[GGA-PBEsol] ordered Mg0.5Cd0.5Te (space group R3m, No. 160), -2% equibiaxial strain in (0001): lowest optical phonon at the zone centre (negative if imaginary) = 29.47 cm⁻¹
[MACE-MPA-0 (machine-learned potential)] La2NiSiO6 (space group P4/mmm, No. 123) (remark: not the ground state): lowest optical phonon at the zone centre (negative if imaginary) = -170.5 cm⁻¹
[r²SCAN] MnCu2Al Heusler alloy (space group Fm-3m): lowest optical phonon at the zone centre (negative if imaginary) = 150.9 cm⁻¹
[Stillinger-Weber (force field)] MoSSe, sheet, +1% biaxial strain in its plane: lowest optical phonon at the zone centre (negative if imaginary) = 133.5 cm⁻¹
[MACE-MPA-0+D3(BJ) (machine-learned potential)] ordered In0.5Al1.5O3 (space group Cm, No. 8): lowest optical phonon at the zone centre (negative if imaginary) = 81.06 cm⁻¹
[MACE-MPA-0 (machine-learned potential)] CaAl2TiO6 (space group P4/mmm, No. 123): lowest optical phonon at the zone centre (negative if imaginary) = -321.1 cm⁻¹
[GGA-PBEsol] rutile (titania), +3% [110] uniaxial strain: lowest optical phonon at the zone centre (negative if imaginary) = -165.0 cm⁻¹, mean electronic relative permittivity = 7.870, long-wavelength refractive index (mean over directions) = 2.805 [experimental value: unstrained TiO2 (P42/mnm): electronic permittivity = 6.34 (average over crystal directions); unstrained TiO2 (rutile, P42/mnm): refractive index = 2.584 (at 618 nm)]
[Stillinger-Weber (force field)] Zn3HgS3Se (space group Pm, No. 6): lowest optical phonon at the zone centre (negative if imaginary) = 68.70 cm⁻¹
[PET-OMAD-S (machine-learned potential)] TiSiC2 (space group P3m1, No. 156): lowest optical phonon at the zone centre (negative if imaginary) = 66.06 cm⁻¹
[GGA-PBE] ScPb2TaO6 (space group Amm2, No. 38), -1% equibiaxial strain in (001): lowest optical phonon at the zone centre (negative if imaginary) = 48.47 cm⁻¹
[GGA-PBEsol] Mg4SSe2Te (space group P3m1): lowest optical phonon at the zone centre (negative if imaginary) = 32.98 cm⁻¹
[GGA-PBEsol] 4H-silicon carbide (space group P6_3mc, No. 186), -3.6% biaxial strain in (0001), no Poisson relaxation: lowest optical phonon at the zone centre (negative if imaginary) = 186.3 cm⁻¹, mean electronic relative permittivity = 7.090, long-wavelength refractive index (mean over directions) = 2.663, birefringence (extraordinary less ordinary index) = 0.100 [experimental value: SiC (4-layer polytype, P63mc): size of the birefringence = 0.0543 (doped, at 584 nm, interference fringes in a prism); unstrained SiC (4-layer polytype, P63mc): electronic permittivity = 6.78 (along c, fit to measured refractive indices); unstrained SiC (4H, P63mc): refractive index = 2.698 (at 498 nm)]
[MACE-MPA-0 (machine-learned potential)] In2GeSiO7 (space group Cm, No. 8), +1.5% equibiaxial strain in (100): lowest optical phonon at the zone centre (negative if imaginary) = 97.40 cm⁻¹
[PET-OMat-S (machine-learned potential)] Ca3NiReSe7 (space group I4mm): lowest optical phonon at the zone centre (negative if imaginary) = -75.02 cm⁻¹
[PET-OMAD-S+D3(BJ) (machine-learned potential)] In3GaSe3S (space group P3m1, No. 156), +0.8% equibiaxial strain in (0001): lowest optical phonon at the zone centre (negative if imaginary) = 20.62 cm⁻¹
[SevenNet-0 (machine-learned potential)] ZnHgSeTe (space group Pmm2, No. 25), -1% equibiaxial strain in (100): lowest optical phonon at the zone centre (negative if imaginary) = 34.15 cm⁻¹
[r²SCAN] calcite-type aluminum orthoborate: lowest optical phonon at the zone centre (negative if imaginary) = 322.2 cm⁻¹
[MACE-MPA-0 (machine-learned potential)] Sc2GaAlSe6 (space group R3, No. 146): lowest optical phonon at the zone centre (negative if imaginary) = 67.06 cm⁻¹
[GGA-PBE] Sn2PtS4Se2, isolated sheet, -0.8% equibiaxial in-plane strain: lowest optical phonon at the zone centre (negative if imaginary) = 53.29 cm⁻¹
[PET-OMat-S (machine-learned potential)] alpha-germanium monotelluride (space group R3m, No. 160): lowest optical phonon at the zone centre (negative if imaginary) = 97.46 cm⁻¹
[MACE-MPA-0 (machine-learned potential)] WCoGe2Si2 (space group P4/mmm, No. 123): lowest optical phonon at the zone centre (negative if imaginary) = 75.51 cm⁻¹
[PET-OMat-S+D3(BJ) (machine-learned potential)] lithium metathioborate (space group I-42d, No. 122): lowest optical phonon at the zone centre (negative if imaginary) = 147.1 cm⁻¹
[PBE+D4] ordered Na0.5Li0.5C (space group Imm2, No. 44), +2% equibiaxial strain in (010) (remark: doubtful): lowest optical phonon at the zone centre (negative if imaginary) = 186.0 cm⁻¹
[GGA-PBEsol] B3 aluminium phosphide, +2% equibiaxial strain in (111): lowest optical phonon at the zone centre (negative if imaginary) = 415.4 cm⁻¹, mean electronic relative permittivity = 8.403, long-wavelength refractive index (mean over directions) = 2.899, birefringence (extraordinary less ordinary index) = -0.035 [experimental value: unstrained AlP (F-43m): electronic permittivity = 7.54; unstrained AlP (zincblende, F-43m): refractive index = 3 (at 500 nm)]